Pt3PdGeSi3 (Pm) / DFT (PBE) / lattice constant a: 5.699 Å / lattice constant b: 3.616 Å / lattice constant c: 6.084 Å / β of the conventional cell: 90.09 °
SnSi5Ge6 (P3m1), neutral O in an interstitial position (O_i), vs. pure elements, 36 atoms/cell / RPBE (remark: doubtful: it includes the strain energy of another functional's geometry) / defect formation energy: -1.4 eV
Pb6S5Se(100) surface (C2/m), 12.6 Å thick film / HSE06@PBE / calculated band gap: 1.4 eV
SnGeSi2O8 (Cmm2) / PBEsol+D3 / shear modulus (Hill average): 125.2 GPa / Young's modulus (Hill average): 320.5 GPa / Poisson's ratio (Hill average): 0.280
InAl3O6 (Cm), neutral In-on-Al antisite defect (In_Al) (site 2 of 3), vs. pure elements, 30 atoms/cell / RPBE (remark: doubtful: it includes the strain energy of another functional's geometry) / defect formation energy: 4.3 eV
La3YO6 (P3m1), N atom occupying an O lattice site (N_O) (site 4 of 6), 1-in-18 replacement / DFT (PBEsol) / net spin moment of the cell: 1 μB / largest spin moment on one atom: 0.579 μB
KBiS2 (R-3m) / PBEsol+D3(BJ) / calculated smallest direct gap: 1.740 eV; vs measured: KBiS2 (alloy, Fm-3m): band gap 1.23 eV (diffuse reflectance)
tetragonal hafnia(100) surface, 5.3 Å thick film / DFT (PBEsol) / surface energy: 1.9 J/m2
CoFe(11-20) surface (R-3m), 6.3 Å thick film / DFT (PBE) / mean distance to the nearest neighbour: 2.428 Å / distance between the film's outermost nuclei: 5.028 Å / shortest distance between two atoms: 2.362 Å
NbP (I41md) / PW91 (remark: doubtful: it includes the strain energy of another functional's geometry) / energy of formation: -1.0 eV/atom
rock-salt lead selenide(001) surface, 15.6 Å thick film / rSCAN / surface energy: 0.2 J/m2
bismuth oxyselenide (I4/mmm) / PBEsol0 / calculated band gap: 1.8 eV
Ti2NbAlC2 (P3m1), W substituting for Nb (6-fold site), 1 in 8 / DFT (PBE) / substitution energy: 0.9 eV
rutile titanium dioxide, P atom occupying an O lattice site (P_O), 1-in-16 replacement / DFT (PBE) / substitution energy: 6.6 eV
Nb5Te4 (I4/m), neutral Nb self-interstitial (Nb_i), 27-site supercell, μ_Te at the Te-rich limit / DFT (PBE) (remark: doubtful: it includes the strain energy of another functional's geometry) / defect formation energy: 4.7 eV
Hf2V2CN3(010) surface (C2/m), 4.6 Å thick film / DFT-LDA / density of states within about 0.2 eV of the Fermi level: 0.683 states/eV per atom